Computed values

crystal; symmetry; case; observed; functional; remark; result
CaAg2GeO4; #121; +1.6% uniaxial strain parallel to [100]; -; LDA; -; volume 15 Å³ per atom
BaPbZr2O6; P4/mmm; -; -; PBEsol; doubtful; volume 14 Å³ per atom
LaPt2GeGa; #25; -; -; LDA; doubtful: it includes the strain energy of another functional's geometry; formation energy -1.0 eV per atom
aluminum nitride (AlN); -; -0.75% (0001) biaxial strain; AlN (F-43m): highest zone-centre phonon 646 cm⁻¹ (film, infrared spectroscopic ellipsometry); PBE; without LO-TO splitting; highest zone-center phonon frequency 714 cm⁻¹
SnMoTe4; #10; -; -; r²SCAN; -; formation energy -0.1 eV per atom
ZnAg2Ge; #225; -; -; SevenNet-l3i5 (machine-learned potential); -; formation energy 0.1 eV per atom
ordered GaTe0.5Se0.5; #156; -0.8% (0001) biaxial strain; GaTe0.5Se0.5 (alloy, monoclinic, C2/m): band gap 1.8 eV (nanostructure, photoluminescence); HSE06@PBE; -; computed smallest direct gap 1.153 eV
HfTaSe4; -; sheet; -; PBE; -; density of states within about 0.2 eV of the Fermi level 0.353 states/eV per atom
breithauptite (nickel antimonide); -; uniaxially strained by +2% along [0001], zero transverse strain; -; PBEsol; -; "density of states within about 0.2 eV of the Fermi level 0.501 states/eV per atom; mean Fermi velocity 6.222 10⁵ m/s; energy relative to the unstrained cell 3.581 meV/atom; uniaxial stress, positive in tension 3.702 GPa"
magnesium germanium nitride (MgGeN2); #156; -; -; PBEsol; -; lowest optical phonon at the zone centre (negative if imaginary) 154.2 cm⁻¹
InAlO3; R-3c; on the lattice of YAlO3; -; HSEsol; -; computed smallest direct gap 3.405 eV
LuYAl2O6; #123; cell parameters taken from LaYAl2O6; -; PBEsol; -; "mean distance to the nearest neighbour 2.014 Å; mean distance from the Lu site to its 12 nearest neighbours 2.629 Å"
NbCoAl2; #123; nonmagnetic calculation; -; PBE; -; density of states within about 0.4 eV of the Fermi level 0.804 states/eV per atom
K2PtC2; P-3m1; +5.4% shear strain between [11-20] and [1-100]; -; PBE; doubtful; static dielectric constant 14
Cu2BC2; #139; -; -; PBEsol; -; density of states within about 0.2 eV of the Fermi level 0.336 states/eV per atom
Sr2CaHf2O7; #107; cell parameters taken from Sr2CaTi2O7; -; PBE+U; -; mean electron effective mass 0.46 electron masses
AgInSb2; #187; -; -; PBEsol; doubtful; density of states within about 0.2 eV of the Fermi level 0.493 states/eV per atom
Y2GeSiO7; #8; +0.75% (010) biaxial strain; -; PBE; -; mean electron effective mass 0.48 electron masses
Hf3TiO8; I-42m; on the lattice of Hf3ZrO8; -; HSE06+D3(BJ)-ATM; -; computed smallest direct gap 5.175 eV
ordered Sn0.5Si0.5O2; #166; -; -; PBEsol; -; computed smallest direct gap 2.581 eV
TaSbO5; Cmmm; -; -; PBEsol; -; formation energy -1.9 eV per atom
ordered In0.5Ga1.5O3; #8; -; -; MACE-MPA-0 (machine-learned potential); -; formation energy -1.9 eV per atom
Sc2O2Se; #139; external pressure of 10 GPa; -; PBEsol; -; volume 13 Å³ per atom
In6P5As; Cm; -2% uniaxial strain along [001]; -; PBEsol; -; computed smallest direct gap 0.366 eV
CoFe; #65; -; -; EAM (force field); -; energy relative to the CuPt type structure -38.13 meV/atom
BeCe2As2Te; #187; external pressure of 4.5 GPa; -; PBEsol; doubtful; "density of states within about 0.2 eV of the Fermi level 2.082 states/eV per atom; spin polarisation near the Fermi level 88.48 %"
TiNbAlC; #187; +0.8% (0001) biaxial strain; -; rev-vdW-DF2; -; computed band gap 0.0 eV
GeSnO3; #221; -; -; PBEsol; without LO-TO splitting; highest zone-center phonon frequency 758 cm⁻¹
Ru4Ir; P-3m1; -1% uniaxial strain along [0001]; -; CHGNet 0.3.0 (machine-learned potential); -; "energy relative to the unstrained cell 0.973 meV/atom; uniaxial stress, positive in tension -2.502 GPa"
K2TlBiCl6; #225; -; -; PET-OMAD-S (machine-learned potential); -; volume 36 Å³ per atom
Ca2Mn2N; #123; -; -; PBE; -; "density of states within about 0.4 eV of the Fermi level 0.795 states/eV per atom; largest spin moment on one atom 3.879 μB"
ordered Mg0.4Zn0.6O; #44; +3% (010) biaxial strain; -; SevenNet-0 (machine-learned potential); -; volume 13 Å³ per atom